Computed values

BaCu (R-3m), neutral Cu vacancy, 28-atom cell, Ba-rich; MACE-MPA-0 (machine-learned potential); formation energy 0.29 eV
α-SnSe; rev-vdW-DF2; volume 27.2 Å³ per atom [experiment: SnSe (Fm-3m): volume 27.27 Å³/atom (diffraction)]
BaGeAs(11-20) surface (No. 187), 9.2 Å slab; MACE-MPA-0 (machine-learned potential); surface energy 0.37 J/m²
intermetallic CoGa2Al6 (No. 189); PET-OMat-S (machine-learned potential); formation energy -0.17 eV per atom
scheelite-type SrMoO4, substitutional Ti impurity at the Sr site, 1 out of 8; HSE06; lattice constant a 5.400 Å; lattice constant c 11.88 Å; mean distance from the doped site to its 8 nearest neighbours 2.504 Å; change in volume per atom -2.230 %
TiMo3S5Se3 (No. 156), substitutional Te impurity at the Se site (site 3 of 3), 1 out of 9; r²SCAN+D3(BJ); density of states within about 0.4 eV of the Fermi level 0.141 states/eV per atom
indium aluminum arsenide (In5AlAs6) (No. 156), neutral As-on-In antisite (site 5 of 5), vs. pure elements, 36 atoms/cell; PBEsol; formation energy 1.61 eV
intermetallic W5Sn (No. 65); r²SCAN; formation energy 0.35 eV per atom
EuGe2-type BaSi2; vdW-DF3-opt2; density of states within about 0.4 eV of the Fermi level 0.330 states/eV per atom
barium platinum zinc silicide (Ba2Pt3ZnSi4) (No. 21); r²SCAN+SOC; density of states within about 0.4 eV of the Fermi level 0.454 states/eV per atom
lithium indium gallium sulfide (Li2InGaS4) (No. 82); PBEsol; formation energy -0.99 eV per atom
PbCd3SeS3 (No. 8); HSE06; bulk modulus 34 GPa
EuIr2Si2 (I4/mmm), (100) surface, 8.1 Å film; r²SCAN; net magnetic moment 1.36 μB per atom
intermetallic Pd5Bi2 (No. 2), neutral missing Pd atom (site 3 of 4), 28-atom simulation cell, Bi-rich chemical potentials; r²SCAN; formation energy 0.05 eV
Y3AsS2(11-20) surface (No. 164), 3.9 Å slab; HSE06 (remark: doubtful: it includes the strain energy of another functional's geometry); surface energy 1.14 J/m²
tin platinum oxide (SnPtO4) (No. 65), (100) slab, 13.1 Å slab; HSEsol; ionization potential 8.10 eV
CoNi3 (P4/mmm), (110) surface, 5.2 Å film; PBEsol; net magnetic moment 0.96 μB per atom
intermetallic Fe3Co (No. 129); SevenNet-l3i5 (machine-learned potential); elastic constant C44 125.0 GPa; Poisson's ratio (Hill average) 0.389; longitudinal speed of sound in a polycrystal 7.410 km/s; transverse speed of sound in a polycrystal 3.156 km/s; elastic Debye temperature 466.9 K
barium gold copper arsenide (Ba2AuCuAs2) (No. 187), (11-20) slab, 4.4 Å slab; r²SCAN; surface energy 0.65 J/m²
Mg2SiO4 (No. 36), substitutional B impurity at the Si site, 1 out of 6; SCAN; net spin moment of the cell 1 μB; largest spin moment on one atom 0.552 μB
Nb2WS5Se (No. 8); r²SCAN+D3(BJ); lattice constant a 5.731 Å; lattice constant b 9.901 Å; lattice constant c 6.406 Å
intermetallic Ti2Pd2In(100) surface (No. 127), 14.7 Å slab; PBEsol; density of states within about 0.2 eV of the Fermi level 1.112 states/eV per atom
intermetallic Ta3NbMo4 (No. 229); PBEsol (remark: doubtful); elastic Debye temperature 355.9 K
LaH2I (No. 164), nanosheet, 2 layers thick; HSE06+D3; computed band gap 3.01 eV
intermetallic Fe3Pt(100) surface (No. 139), 5.5 Å slab; HSE06 (remark: doubtful: the run may have ended in a false, metastable or unconverged electronic or spin state); net magnetic moment 2.54 μB per atom
intermetallic CaRhBi2 (No. 129); r²SCAN; density of states within about 0.4 eV of the Fermi level 0.575 states/eV per atom
intermetallic Ti2WMn3 (No. 123), neutral W-on-Mn antisite (8-fold site), vs. pure elements, 24 atoms/cell; r²SCAN; formation energy 0.98 eV
BaSn3O4 (P-62c), Bi substituting for Sn, 1 in 12; PBEsol; substitution energy 1.81 eV
MgPbS2 (C2/m); PBEsol (remark: without LO-TO splitting); highest zone-center phonon frequency 268 cm⁻¹
W3MoS3Te5 (No. 1), neutral H in an interstitial position, vs. pure elements, 24 atoms/cell; MACE-MPA-0 (machine-learned potential) (remark: doubtful: it includes the strain energy of another functional's geometry); formation energy 0.36 eV
GaSb (I-4m2), (100) surface, 5.5 Å film; vdW-DF3-opt2; work function 4.67 eV [experiment: GaSb (F-43m): work function 4 eV (single crystal, (100) face, p-type)]
intermetallic TiRuAl2 (No. 216), neutral missing Al atom (next to 4 Al and 4 Ti), 32-atom simulation cell; PBEsol+DMFT; largest lasting moment of a d shell in the paramagnet 0.131 μB; largest instantaneous moment of a d shell 1.612 μB